Simulation summary

| Crystal | Symmetry | Case | Functional | Remark | Result | lab value |
|---|---|---|---|---|---|---|
| TiCuAl2 | P4/mmm, tetragonal | - | SevenNet-0 (machine-learned potential) | without LO-TO splitting | highest-frequency Γ mode without LO–TO splitting 323 cm-1 | - |
| fluorite-type nickel disilicide | - | -2.25% uniaxial strain along [110] | PBE | without LO-TO splitting | highest-frequency Γ mode without LO–TO splitting 332 cm-1 | - |
| orthorhombic perovskite BTO | - | - | PBE | - | lowest zone-center optical phonon frequency (negative if imaginary) -50.22 cm-1; relative permittivity εr (electronic contribution, averaged over directions) 5.559; isotropically averaged refractive index n(λ → ∞) 2.358 | refractive index = 2.395 (orthorhombic, at 589 nm, least principal value); BaTiO3 (P4mm): electronic permittivity = 5.76 (square of refractive index) |
| TiNbS3Se | P3m1 | - | r2SCAN+rVV10 | - | density of states within about 0.2 eV of the Fermi energy 0.471 states/eV per atom | - |
| BiSbTe3 | R3m | -2.25% biaxial strain in the (0001) plane | r2SCAN+rVV10+SOC | doubtful: the gap is so narrow that the bands may be crossed or inverted | calculated band gap 0.04 eV | - |
| InAlPSb | Pm, monoclinic | - | PET-OMAD-S+D3(BJ) (machine-learned potential) | - | formation energy from the elements -0.11 eV per atom | - |
| Sr2TiHfO6 | Amm2, orthorhombic | +2% biaxial strain in the (001) plane | PBE | - | maximum first-shell Sr–neighbour separation r_max 3.071 Å; ε⊥ (normal to the (001) plane) -1.413 % | - |
| GeSc2Se2Te2 | I-4m2, tetragonal | - | r2SCAN | - | volume 26.6 Å³/atom | - |
| FePt3Pd2 | Pmmm, orthorhombic | - | MACE-MPA-0 (machine-learned potential) | - | volume 15.0 Å³/atom | - |
| Hf2ZrTiO8 | Pm, monoclinic | - | SevenNet-l3i5 (machine-learned potential) | - | volume 11.5 Å³/atom | - |
| Ga4AlBSb6 | Cm | - | MACE-MPA-0 (machine-learned potential) | - | formation energy from the elements -0.02 eV per atom | - |
| wakefieldite (cerium vanadate) | - | -0.8% biaxial strain in the (100) plane | SevenNet-l3i5 (machine-learned potential) | - | energy difference ΔE with respect to the unstrained lattice 1.464 meV per atom; half-trace of the in-plane stress tensor (compression negative) -2.011 GPa | - |
| layered hexagonal scandium nitride | - | - | r2SCAN | - | isotropic shear modulus μ (Hill approximation) 75.14 GPa; Young's modulus (Voigt–Reuss–Hill average) 196.7 GPa; VRH Poisson's ratio 0.309 | - |
| β-HgS | F-43m | - | PBEsol | doubtful | volume 25.5 Å³/atom | volume = 25.05 Å³/atom (diffraction) |
| Co2NiGaN | P4/mmm, tetragonal | - | PET-OMat-S (machine-learned potential) | - | formation energy from the elements -0.16 eV per atom | - |
| Ga2Al3N4As | Imm2, orthorhombic | - | r2SCAN | - | density 4.580 g cm⁻³; mean nearest-neighbour distance 1.983 Å; unit cell dimension a 3.289 Å; unit-cell edge length b 3.292 Å; c-axis length 23.53 Å; mean distance between the nitrogen site and the 4 closest atoms 1.952 Å | - |
| Mg2GeSiO6 | Cc, monoclinic | +2.4% biaxial strain in the (010) plane | rigid-ion Morse (force field) | - | half-trace of the in-plane stress tensor (compression negative) 4.012 GPa | - |
| KSrCO3F | P-6m2, hexagonal | +2% biaxial strain in the (0001) plane | PBE | - | energy difference ΔE with respect to the unstrained lattice 3.546 meV per atom; half-trace of the in-plane stress tensor (compression negative) 1.908 GPa | - |
| Hf4PtSi3 | Pm, monoclinic | +4.5% biaxial strain in the (001) plane | PBE | - | volume 18.7 Å³/atom | - |
| Co2Al5 | P63/mmc, hexagonal | -1.5% biaxial strain in the (0001) plane | PET-OMAD-S (machine-learned potential) | - | energy difference ΔE with respect to the unstrained lattice 4.893 meV per atom; half-trace of the in-plane stress tensor (compression negative) -4.003 GPa | - |
| ordered RuGe0.25Si0.75 | R3, rhombohedral | -1.5% uniaxial strain along [0001] | HSE06@PBE | doubtful: the step to a band edge, which was taken from another method's bands, may not hold here | calculated band gap 0.27 eV | - |
| CeZr | R-3m, rhombohedral | - | PBE | - | density of states within about 0.2 eV of the Fermi energy 2.305 states/eV per atom; Fermi-surface average of vF 2.757 10⁵ m/s | - |
| Pt3Ir5Si8 | Cm, monoclinic | - | r2SCAN | - | density of states within about 0.4 eV of the Fermi energy 0.162 states/eV per atom | - |
| NaPdSi2 | Cmcm, orthorhombic | - | PBE | - | calculated band gap 0.00 eV | - |